DFT results

* ZrRhPdAu intermetallic (space group Pmmm, #47): r2SCAN lattice constant a 3.832 Å, lattice constant b 4.014 Å, lattice constant c 4.233 Å, density 12.69 g/cm³, mean distance to the nearest neighbour 2.775 Å
* calcium manganese silver germanide (Ca₂Mn₃AgGe₄) (space group C222, #21): HSE06 volume 20.5 Å³ per atom
* CuAg2C3N3SeS2 (space group Cm): PBEsol longitudinal speed of sound in a polycrystal 3.867 km/s, transverse speed of sound in a polycrystal 1.646 km/s, elastic Debye temperature 201.7 K
* silver cadmium indium sulfide (AgCd₂InS₄) (space group I4̄2m, #121): r2SCAN volume 25.0 Å³ per atom
* AuInGe2O6 (space group R3): HSE06 (remark: doubtful: the k-mesh, or the interpolation on it, may be too coarse) calculated band gap 0.00 eV
* K4ZnSb2 (space group R-3m): PBEsol (remark: without LO-TO splitting) highest zone-center phonon 279 cm⁻¹
* LaIrH6 (space group R-3m), -2.4% biaxial strain in the (11-20) plane: PBEsol energy relative to the unstrained cell 5.303 meV/atom, mean in-plane stress, positive in tension -4.079 GPa
* magnesium zinc selenide (MgZnSe₂) (space group R3m, #160), P = 1.5 GPa: r2SCAN mean lattice thermal conductivity at 300 K 13.75 W/(m K), lattice thermal conductivity across the c axis at 300 K 14.30 W/(m K), lattice thermal conductivity along the c axis at 300 K 12.64 W/(m K), mean lattice thermal conductivity at 300 K with a single isotope of each element 14.58 W/(m K)
* hexagonal GaTe (space group P63/mmc), +2.4% uniaxial strain along [1-100]: r2SCAN+D3(BJ) energy relative to the unstrained cell 3.929 meV/atom, uniaxial stress, positive in tension 1.710 GPa
* TiIrPdCu intermetallic (space group F4̄3m, #216): HSE12s density of states within about 0.2 eV of the Fermi level 0.220 states/eV per atom, mean Fermi velocity 4.924 10⁵ m/s
* GeO (germanium monoxide) (space group P2₁3, #198): PBEsol lowest optical phonon at the zone centre (negative if imaginary) 113.7 cm⁻¹, mean lattice thermal conductivity at 300 K 6.166 W/(m K), mean lattice thermal conductivity at 300 K with a single isotope of each element 6.267 W/(m K)
* alpha-molybdenum diboride (space group P6/mmm, #191): PET-MAD-S 1.6 (machine-learned potential) volume 8.8 Å³ per atom; vs expt.: volume = 8.36 Å³/atom (diffraction)
* YNiAl₂ intermetallic (space group P4/mmm, #123): PBEsol density of states within about 0.4 eV of the Fermi level 0.650 states/eV per atom, highest zone-centre vibration of the computed cell 363.2 cm⁻¹
* Ta₂O₅ (tantala) (space group Cmmm, #65), initial space group Cmmm: BEEF-vdW volume 14.2 Å³ per atom; vs expt.: Ta2O5 (Pmmm): volume = 12.73 Å³/atom (diffraction)
* YPd (space group Cmcm), +2.4% uniaxial strain along [010], other dimensions held: PBEsol (remark: without LO-TO splitting) highest zone-center phonon 158 cm⁻¹
* Ti₅W₄ intermetallic (space group P3̄m1, #164): r2SCAN resistivity from phonons at 300 K (in the basal plane) 65.01 μΩ cm, resistivity from phonons at 300 K (along c) 55.31 μΩ cm, electron-phonon coupling constant λ 1.075, electrons' mean free path at 300 K 1.975 nm
* Zr₅Ta intermetallic (space group P6̄2m, #189): r2SCAN volume 22.5 Å³ per atom
* In3GaAlAs5 (space group R3m): PET-OMAD-S (machine-learned potential) bulk modulus 57 GPa
* scandium zirconium nitride (ScZr₃N) (space group Pm3̄m, #221): PBEsol volume 18.4 Å³ per atom
* GeSi₅ (space group Imm2, #44), -2.25% [010] uniaxial strain: LAK calculated smallest direct gap 1.592 eV
* lithium tin arsenide (LiSnAs) (space group R3̄m, #166): LDA (remark: doubtful: it includes the strain energy of another functional's geometry) formation energy -0.39 eV per atom
* Ba₂ZnSbO₆ (space group Fm3̄m, #225): SevenNet-0 (machine-learned potential) lowest optical phonon at the zone centre (negative if imaginary) 75.84 cm⁻¹
* iridium zinc germanide (Ir₂ZnGe) (space group Fm3̄m, #225), in the Ni₂ZnGe lattice: PBEsol phonon-limited resistivity at 300 K 6.8 μΩ cm
* TiRh5 (space group Cmmm), -1% uniaxial strain along [001]: HSE06 volume 13.7 Å³ per atom